Calculations on In2AlP2Sb [P3m1, no. 156] with r2SCAN+SOC yield a formation energy of -0.30 eV per atom. Calculations on Na2LiAg2AuC6 [C2, no. 5] with r2SCAN meta-GGA yield a formation energy of 0.27 eV per atom. Calculations on BaZnNiGa [R3m, no. 160] with GGA-PBEsol yield a formation energy of -0.28 eV per atom. With N12, we obtain for In3GaAl2Sb6 [Pmm2, no. 25] a formation energy of -0.04 eV per atom. With r2SCAN meta-GGA, we obtain for Ca4Au4AsP3 [Imm2, no. 44] a formation energy of -1.01 eV per atom. With RPA@PBEsol, we obtain for Co2Al3 [P-3m1] (remark: doubtful: it includes the strain energy of another functional's geometry) a formation energy of -0.35 eV per atom. Calculations on Sr3AsSb [Pmmn, no. 59] with GGA-PBEsol yield a formation energy of -1.09 eV per atom. Calculations on Pb5CdS6 [C2/m] with r2SCAN meta-GGA yield a formation energy of -0.69 eV per atom. Calculations on ScHf2B6 [P6/mmm] with GGA-PBEsol yield a formation energy of -1.05 eV per atom. With MS2, we obtain for BeZnGe2As4 [I-4, no. 82] (remark: doubtful: it includes the strain energy of another functional's geometry) a formation energy of -0.19 eV per atom. Calculations on HfRuIBr5 [Cm, no. 8] with rVV10 yield a formation energy of -1.17 eV per atom. Calculations on Cs2TiI2Br4 [I4/mmm, no. 139] with GGA-PBEsol yield a formation energy of -1.58 eV per atom. With SCAN, we obtain for Ti2N [P-3m1] (remark: doubtful: it includes the strain energy of another functional's geometry) a formation energy of -1.47 eV per atom. As measured, Ti2N (P42/mnm) has a formation enthalpy of -397.4 kJ/mol, or -1.373 eV/atom (handbook value quoted as experimental). With r2SCAN meta-GGA, we obtain for Zn2LaAs2 [P-3m1, no. 164] a formation energy of -0.81 eV per atom. With r2SCAN+SOC, we obtain for ZrNb2CN2 [I4mm, no. 107] (remark: doubtful: it includes the strain energy of another functional's geometry) a formation energy of -1.26 eV per atom. With r2SCAN meta-GGA, we obtain for ScNb2B4 [Immm, no. 71] a formation energy of -0.88 eV per atom. Calculations on RuCoNi2Si8 [P4/mmm, no. 123] with PET-OMat-S (machine-learned potential) yield a formation energy of -0.39 eV per atom. Calculations on CsLiZnSe2 [I-4m2, no. 119] with r2SCAN meta-GGA yield a formation energy of -1.28 eV per atom. Calculations on WRuCo2 [P4/mmm] with GGA-PBEsol yield a formation energy of -0.06 eV per atom. Calculations on Y2SeS2 [C2/m, no. 12] with GGA-PBEsol yield a formation energy of -2.06 eV per atom. Calculations on HfNbN2 [P-3m1, no. 164] (superlattice, 2/2 stacking) with GGA-PBEsol yield a formation energy of -1.56 eV per atom. With r2SCAN+SOC, we obtain for RbLiPtF6 [P312] a formation energy of -2.36 eV per atom. Calculations on SrScNiAs2 [I-4m2] with GGA-PBEsol yield a formation energy of -0.93 eV per atom. With SCAN+rVV10, we obtain for Y3PdZn3Si2 [P-62m, no. 189] (remark: doubtful: it includes the strain energy of another functional's geometry) a formation energy of -0.77 eV per atom.